{"formula": "Hf3 Nb3 Pd2", "sg": "Immm", "xc": "DFT-r2SCAN", "mass density [g/cm3]": 11.47, "⟨dNN⟩ [Å]": 2.811, "unit cell dimension a [Å]": 4.589, "lattice parameter b [Å]": 4.700, "c lattice constant [Å]": 13.78, "average distance from Nb to its 14 nearest neighbors [Å]": 3.080}
{"formula": "HfTiSi4", "sg": "C2/m", "xc": "DFT (LDA)", "D(E) averaged from about 0.2 eV below to about 0.2 eV above EF [states/eV per atom]": 0.566}
{"formula": "O1 Sc2 Ti6", "sg": "P3̄m1", "xc": "MACE-MPA-0 (machine-learned potential)", "remark": "without LO-TO splitting", "highest Γ-point phonon frequency [cm^-1]": 458}
{"formula": "zinc-blende CdTe", "sg": "F-43m", "case": "+4.5% shear strain between [001] and [110]", "xc": "MS-B86bl", "strain-induced change in total energy [meV/atom]": 4.603, "shearing stress [GPa]": 0.885}
{"formula": "Rh", "sg": "R3̄m", "xc": "HSE12", "computed bandgap [eV]": 0.00, "expt.": "Rh (Fm-3m): band gap 0 eV (a metal, no gap)"}
{"formula": "Cs1 K2 O8 P2 Sc1", "sg": "P3̄m1", "xc": "vdW-DF3-opt1", "volume [Å³ per atom]": 14.4, "expt.": "volume 14.72 Å³/atom (293 K, diffraction)"}
{"formula": "Al2 As1 Ga2 N3", "sg": "P3m1", "case": "at 5 GPa", "xc": "DFT-r2SCAN", "D(E) averaged from about 0.2 eV below to about 0.2 eV above EF [states/eV per atom]": 0.132}
{"formula": "Al1 Sb1", "sg": "P6₃/mmc", "case": "-1% biaxial strain in the (0001) plane", "xc": "rMS-RPBEl", "remark": "doubtful", "strain-induced change in total energy [meV/atom]": 1.265}
{"formula": "Sc6Sn2C", "sg": "Fm-3m", "xc": "DFT-HSE06", "D(E) averaged from about 0.2 eV below to about 0.2 eV above EF [states/eV per atom]": 0.850}
{"formula": "Al4 As2 P1 Sb1", "sg": "R3m", "xc": "DFT-PBEsol", "harmonic mean of the directional hole effective masses [mₑ]": 0.263, "isotropic shear modulus μ (Hill approximation) [GPa]": 37.11, "Young's modulus (Voigt–Reuss–Hill average) [GPa]": 94.37, "C11 [GPa]": 124.8, "C12 [GPa]": 43.34}
{"formula": "Nb3 Zr4", "sg": "I4/mmm", "xc": "DFT-r2SCAN", "D(E) averaged from about 0.2 eV below to about 0.2 eV above EF [states/eV per atom]": 1.820}
{"formula": "NaZrPO5", "sg": "C2/c", "xc": "DFT-r2SCAN", "mass density [g/cm3]": 3.647, "⟨dNN⟩ [Å]": 1.737, "unit cell dimension a [Å]": 6.946, "lattice parameter b [Å]": 8.746, "c lattice constant [Å]": 7.461, "conventional unit cell angle β [deg]": 115.2}
{"formula": "BaCaBeSb2", "sg": "Cmc21", "case": "-0.8% biaxial strain in the (100) plane", "xc": "PET-OMat-S (machine-learned potential)", "lowest Γ-point phonon frequency excluding acoustic modes (imaginary reported as negative) [cm^-1]": 52.17}
{"formula": "Mg4 S1 Se2 Te1", "sg": "R3m", "xc": "DFT-HSE06", "computed minimum direct band gap [eV]": 2.332, "harmonic mean of the directional hole effective masses [mₑ]": 0.486}
{"formula": "Mg3N2", "sg": "R-3c", "case": "-1% uniaxial strain along [0001]", "xc": "DFT-HSE06", "computed minimum direct band gap [eV]": 2.344, "expt.": "unstrained Mg3N2 (anti-bixbyite, Ia-3): band gap 2.8 eV"}
{"formula": "O6 Sr1 Ta2", "sg": "P3̄1m", "xc": "GW (G0W0@r2SCAN)", "computed bandgap [eV]": 6.44, "expt.": "O6 Sr1 Ta2 (phase not stated): band gap 4.4 eV (powder)"}
{"formula": "In4NSb3", "sg": "P3m1", "xc": "DFT-PBEsol", "volume [Å³ per atom]": 29.4}
{"formula": "wulfenite (PbMoO4)", "sg": "I41/a", "xc": "PET-OMat-S (machine-learned potential)", "isotropic average of the lattice thermal conductivity tensor at 300 K [W m-1 K-1]": 0.879, "in-plane (⊥ c) lattice thermal conductivity at 300 K [W m-1 K-1]": 0.923, "lattice thermal conductivity parallel to c (300 K) [W m-1 K-1]": 0.789, "average κL at 300 K (isotopically pure) [W m-1 K-1]": 0.881, "expt.": "thermal conductivity 1.5 W/(m K) (295 K, quoted from Pinnow et al.), thermal conductivity 1.5 W/(m K) (scheelite, single crystal, 298 K), thermal conductivity 1.5 W/(m K) (along c)"}
{"formula": "Be2 Ge1 P4 Sn1", "sg": "I4̄", "xc": "PET-OMAD-S (machine-learned potential)", "lowest Γ-point phonon frequency excluding acoustic modes (imaginary reported as negative) [cm^-1]": 110.4}
{"formula": "Ni3 Pd1", "sg": "I4/mmm", "xc": "DFT-r2SCAN", "magnetization M [μB per atom]": 0.68, "expt.": "Ni0.75Pd0.25 (alloy, Fm-3m): saturation moment per atom 0.59 μB"}
{"formula": "Bi2 Ca1 O6", "sg": "P3̄1m", "xc": "PET-OMAD-S (machine-learned potential)", "C44 [GPa]": 36.95, "Poisson's ratio νH in the Hill approximation": 0.299, "aggregate compressional wave velocity VP [km s⁻¹]": 4.382, "isotropic aggregate VS [km s⁻¹]": 2.346, "Debye temperature ΘD from the average sound velocity [K]": 318.3}
{"formula": "Ga2 Pt1 Ru1 Ti2", "sg": "P6̄m2", "xc": "DFT-HSE06", "remark": "doubtful: it includes the strain energy of another functional's geometry", "E_f [eV atom⁻¹]": -0.77}
{"formula": "As3 Sb1 Se2 Y6", "sg": "C2", "xc": "DFT-r2SCAN", "volume [Å³ per atom]": 25.3}
{"formula": "InGa3P2As2", "sg": "P3m1", "case": "at 4 GPa", "xc": "DFT-PBEsol", "volume [Å³ per atom]": 21.6}